Computed values

When Hf3N4 (Fd-3m) is calculated with GGA-PBEsol, the mean atomic volume is 13 Å^3/atom. Experimentally, Hf3N4 (I-43d) has a volume of 10.75 Å³/atom (diffraction).
We ran GGA-PBE on ZrTiSi2 (Pmn2_1) (ε_biax = -2.4% in the (001) plane) and found that its mean atomic volume is 16 Å^3/atom.
We ran PET-OMat-S (machine-learned potential) on LaRh3 (R-3m) (under 9 GPa) and found that its mean atomic volume is 17 Å^3/atom. In the lab, LaRh3 (R-3m) at ambient pressure shows a volume of 18.06 Å³/atom (diffraction).
We ran PBE+D3(BJ) on Sn4NbS2Se8 (P-3m1) (under 6 GPa) and found that its mean atomic volume is 21 Å^3/atom.